Computed values

| crystal | symmetry | case | functional | result | expt. |
|---|---|---|---|---|---|
| VMo | Pm$\bar{3}$m | (110) slab, thickness t = 12.9 Å | LDA (VWN) | density of electronic states g(E) within roughly 0.2 eV on either side of the Fermi level 0.905 states/eV per atom | - |
| NiAu | P4/nmm | (110) slab, thickness t = 8.0 Å | r²SCAN | density of electronic states g(E) within roughly 0.2 eV on either side of the Fermi level 0.648 states/eV per atom; largest local spin magnetic moment μ$_{spin}$ 0.856 Bohr magnetons | - |
| MoReS$_{3}$Se | Cm | - | optB88-vdW | density of electronic states g(E) within roughly 0.2 eV on either side of the Fermi level 0.499 states/eV per atom | - |
| Zr$_{2}$AlC | R$\bar{3}$m | (11$\bar{2}$0) slab, thickness t = 8.2 Å | HSEsol | density of electronic states g(E) within roughly 0.2 eV on either side of the Fermi level 0.504 states/eV per atom | - |
| LaRu$_{2}$Sb$_{2}$ | - | (101)-oriented slab, thickness ≈ 8 Å, indices referred to the ordered cell, P substituted for the outermost Sb | PBEsol | density of electronic states g(E) within roughly 0.2 eV on either side of the Fermi level 0.937 states/eV per atom | - |
| NiAgBi$_{2}$ | P$\bar{3}$m1 | - | OFR2 | density of electronic states g(E) within roughly 0.2 eV on either side of the Fermi level 0.398 states/eV per atom; average Fermi velocity 6.894 10⁵ m/s | - |
| rock-salt tantalum carbide | Fm$\bar{3}$m | - | PBEsol | density of electronic states g(E) within roughly 0.2 eV on either side of the Fermi level 0.304 states/eV per atom; average Fermi velocity 9.820 10⁵ m/s | - |
| Ba$_{2}$AuSi | R3m | (11$\bar{2}$0) slab, thickness t = 8.9 Å | PBEsol | density of electronic states g(E) within roughly 0.2 eV on either side of the Fermi level 0.757 states/eV per atom | - |
| ScAuSn | - | (10$\bar{1}$0)-oriented slab, thickness ≈ 8 Å, indices referred to the ordered cell, Ag substituted for the outermost Au | HSE06 | density of electronic states g(E) within roughly 0.2 eV on either side of the Fermi level 0.448 states/eV per atom | - |
| Hf4In2BN | P-3m1 | (10-10) surface, 5.8 Å film | PBEsol | density of electronic states g(E) within roughly 0.2 eV on either side of the Fermi level 0.814 states/eV per atom | - |
| UAsS | P4/nmm | - | PBEsol | density of electronic states g(E) within roughly 0.2 eV on either side of the Fermi level 1.620 states/eV per atom; DOS spin polarization near E$_{F}$ 78.68 %; largest local spin magnetic moment μ$_{spin}$ 1.855 Bohr magnetons | ordered moment 1.24 μB (for U, 4 K, neutron powder diffraction) |
| Hf2PdNi3Al2 | P3m1 | (11-20) surface, 6.1 Å film | HSE06 | density of electronic states g(E) within roughly 0.2 eV on either side of the Fermi level 0.567 states/eV per atom | - |